{"formula": "yttrium orthoaluminate", "sg": "R-3c", "xc": "DFT (PBE)", "average electron effective mass [m0]": 1.04}
{"formula": "orthorhombic PVO4", "sg": "Cmcm", "case": "no spin", "xc": "DFT (PBEsol)", "energy relative to the ferromagnetically initialized configuration [meV per V atom]": 391.7}
{"formula": "YCd3", "sg": "Fm-3m", "case": "at 1 GPa", "xc": "DFT (r2SCAN)", "electronic density of states near the Fermi level (within about 0.2 eV) [states/eV per atom]": 0.297, "mean magnitude of the group velocity on the Fermi surface [10⁵ m/s]": 9.082}
{"formula": "Pb2ZrSnO6", "sg": "Pmm2", "case": "+1% biaxial strain in the (001) plane", "xc": "DFT (PBE)", "atomic volume [Å³/atom]": 14.7}
{"formula": "magnesium cadmium zinc selenide Mg3CdZn2Se6", "sg": "P3m1", "xc": "PET-OMat-S (machine-learned potential)", "G_VRH [GPa]": 18.14, "Hill-averaged Young's modulus [GPa]": 48.25, "elastic constant C11 [GPa]": 72.66, "elastic constant C12 [GPa]": 37.04, "elastic constant C13 [GPa]": 30.58, "elastic constant C33 [GPa]": 83.63}
{"formula": "Al2In4N5P", "sg": "Cm", "xc": "PET-OMAD-S (machine-learned potential)", "B0 [GPa]": 128}
{"formula": "Ga2AlPAs2", "sg": "Imm2", "xc": "DFT (PBE)", "average electron effective mass [m0]": 0.07}
{"formula": "tin carbide SnC7", "sg": "P-43m", "xc": "LAK", "formation energy per atom [eV atom⁻¹]": 1.41}
{"formula": "Al2AsP", "sg": "P-4m2", "xc": "DFT (PBE)", "static dielectric constant ε0": 11.0}
{"formula": "VWS2Se2", "sg": "P3m1", "xc": "SCAN", "electronic density of states near the Fermi level (within about 0.2 eV) [states/eV per atom]": 0.113, "degree of spin polarisation around EF [%]": -59.47, "largest single-site spin moment (m_max) [μB]": 1.001}
{"formula": "TiZn2SiO6", "sg": "R3", "xc": "MACE-MPA-0 (machine-learned potential)", "G_VRH [GPa]": 104.5, "Hill-averaged Young's modulus [GPa]": 267.9, "elastic constant C11 [GPa]": 393.0, "elastic constant C12 [GPa]": 165.4, "elastic constant C13 [GPa]": 113.7, "elastic constant C33 [GPa]": 301.2}
{"formula": "Os4GeSi3", "sg": "R3", "case": "-3% biaxial strain in the (11-20) plane", "xc": "DFT (PBEsol)", "strain energy Es [meV/atom]": 34.13, "mean in-plane stress σ∥ (positive = tensile) [GPa]": -13.66}
{"formula": "silica", "sg": "Pna2_1", "xc": "Vashishta (force field)", "atomic volume [Å³/atom]": 14.1, "measured": "SiO2 (P3221): volume 12.56 Å³/atom (diffraction)"}
{"formula": "rutile germanium dioxide", "case": "+2% uniaxial strain along [001], other dimensions held", "xc": "DFT (PBEsol)", "mean nearest-neighbour distance [Å]": 1.905, "shortest center-to-vertex distance in the Ge coordination polyhedron [Å]": 1.905, "longest Ge–neighbour distance in the first coordination sphere [Å]": 1.918}
{"formula": "rock-salt calcium sulfide", "case": "at 2 GPa", "xc": "GW (G0W0 from LDA)", "calculated energy band gap [eV]": 4.13, "measured": "CaS (Fm-3m) at ambient pressure: band gap 4.41 eV"}
{"formula": "lanthanum yttrium gallium oxide LaYGa2O6", "sg": "R32", "case": "at 5 GPa", "xc": "DFT (PBE)", "average electron effective mass [m0]": 0.51}
{"formula": "vanadium aluminum oxide VAlO3", "sg": "R3c", "case": "spins alternating (0001) planes", "xc": "DFT (PBE)", "largest single-site spin moment (m_max) [μB]": 1.423, "energy relative to the ferromagnetically initialized configuration [meV per V atom]": 105.3}
{"formula": "chalcopyrite CuGaSe2", "sg": "I-42d", "case": "-1% uniaxial strain along [110]", "xc": "mBJ", "calculated energy band gap [eV]": 1.06, "measured": "unstrained CuGaSe2 (I-42d): band gap 1.69 eV (single crystal)"}
{"formula": "calcium magnesium antimonide CaMg2Sb2", "sg": "P-3m1", "case": "-1% uniaxial strain along [11-20]", "xc": "DFT (PBE)", "strain energy Es [meV/atom]": 0.603, "uniaxial normal stress (compression negative) [GPa]": -0.659}
{"formula": "Au3InBi intermetallic", "sg": "P2/m", "case": "-2% biaxial strain in the (001) plane", "xc": "DFT (PBEsol)", "remark": "doubtful: the k-mesh, or the interpolation on it, may be too coarse", "electronic density of states near the Fermi level (within about 0.2 eV) [states/eV per atom]": 0.332}
{"formula": "cesium calcium bromide", "sg": "P6_3/mmc", "xc": "DFT (PBEsol)", "atomic volume [Å³/atom]": 36.3}
{"formula": "ordered Sn0.5Ge0.5S", "sg": "P4/mmm", "xc": "DFT (PBEsol)", "remark": "doubtful", "elastic constant C44 [GPa]": 22.39, "isotropic Poisson ratio (VRH)": 0.260, "polycrystalline longitudinal sound velocity [km s⁻¹]": 4.810, "transverse acoustic velocity vT in polycrystalline form [km s⁻¹]": 2.740, "θD from the mean sound velocity [K]": 326.6}
{"formula": "wurtzite magnesium telluride", "case": "at 1 GPa", "xc": "GW (G0W0 from PBE)", "calculated minimum vertical band gap [eV]": 3.855, "measured": "MgTe (β, wurtzite, P63mc) at ambient pressure: band gap 3.49 eV (direct)"}
{"formula": "Rb2CrF6", "sg": "Fm-3m", "case": "+1% biaxial strain in the (001) plane", "xc": "DFT (PBEsol)", "remark": "doubtful: the average over energy may be far from the value at the Fermi level itself, and can even change the other way", "electronic density of states near the Fermi level (within about 0.2 eV) [states/eV per atom]": 0.832}
{"formula": "hexagonal indium nitride", "xc": "GFN1-xTB (tight binding)", "elastic constant C44 [GPa]": 22.82, "isotropic Poisson ratio (VRH)": 0.335, "theoretical Vickers hardness (Hv, empirical model) [GPa]": 4.306, "polycrystalline longitudinal sound velocity [km s⁻¹]": 4.325, "transverse acoustic velocity vT in polycrystalline form [km s⁻¹]": 2.155, "θD from the mean sound velocity [K]": 277.7, "measured": "Vickers hardness 11.2 GPa, Debye temperature 660 K (wurtzite, calorimetric, calorimetry); InN (P63mc): C44 55 GPa (film, grazing-incidence inelastic x-ray scattering)"}
{"formula": "lead tin titanium oxide Pb2SnTiO6", "sg": "Amm2", "xc": "DFT (PBE)", "lowest ω_opt(Γ) (< 0 if imaginary) [cm⁻¹]": 47.55, "mean high-frequency relative permittivity": 5.670, "orientationally averaged refractive index in the long-wavelength limit": 2.381}
{"formula": "potassium lead bromide KPb2Br5", "sg": "I4/mcm", "xc": "SCAN", "hole effective mass (harmonic mean over directions) [m0]": 1.391}
{"formula": "ordered Sn0.5Si1.5GeC", "sg": "Pmm2", "case": "-0.75% uniaxial strain along [010]", "xc": "DFT (PBEsol)", "lattice parameter along the a axis [Å]": 3.191, "b [Å]": 3.754, "c [Å]": 10.83, "theoretical density [g/cm^3]": 4.764, "mean nearest-neighbour distance [Å]": 2.068, "shortest center-to-vertex distance in the Ge coordination polyhedron [Å]": 2.352}
{"formula": "potassium chromium trifluoride", "sg": "C2/m", "case": "-0.8% biaxial strain in the (001) plane", "xc": "DFT (PBE)", "total magnetic moment per atom [μ_B/atom]": 0.80}
{"formula": "NaCl-type thallium bromide", "case": "+1.2% uniaxial strain along [001]", "xc": "DFT (PBEsol)", "lowest ω_opt(Γ) (< 0 if imaginary) [cm⁻¹]": 51.27, "mean high-frequency relative permittivity": 5.310, "measured": "unstrained TlBr (Pm-3m): electronic permittivity 5.4 (square of refractive index)"}
{"formula": "Rh4CoAl3", "sg": "P3m1", "xc": "PET-OMat-S (machine-learned potential)", "formation energy per atom [eV atom⁻¹]": -0.47}
{"formula": "hafnium carbide Hf3C2", "sg": "P6_3/mmc", "case": "at 6 GPa", "xc": "LDA (VWN)", "electronic density of states near the Fermi level (within about 0.2 eV) [states/eV per atom]": 0.259}